Computed values

Br3CsPb (#167), -3% (0001) biaxial strain
functional: evGW0@r²SCAN
calculated lowest direct bandgap: 3.120 eV

Al2Ga2N5Sc (#160)
functional: evGW0@PBEsol
calculated lowest direct bandgap: 3.862 eV

gamma-N4Si3, +3% biaxial strain in (111), no Poisson relaxation
functional: HSE
calculated lowest direct bandgap: 4.084 eV
strain energy: 38.63 meV/atom
average in-plane normal stress (+ tensile, − compressive): 23.57 GPa
measured: unstrained N4Si3 (cubic spinel, Fd-3m): band gap = 4.8 eV (powder, soft X-ray absorption and emission spectroscopy)

Ga5Sb3Te3 (#25)
functional: AM05
remark: doubtful: the gap is so narrow that the bands may be crossed or inverted
calculated lowest direct bandgap: 0.025 eV

B2 HK
functional: HSE
calculated lowest direct bandgap: 4.750 eV

BaPtSe6 (#2)
functional: vdW-DF-cx
calculated lowest direct bandgap: 0.900 eV

AsB2In4N4P (#8)
functional: HSE
calculated lowest direct bandgap: 0.427 eV

C2HgN2S2 (#14), in the unit cell of C2HgN2Se2
functional: HSE06+D3
calculated lowest direct bandgap: 3.898 eV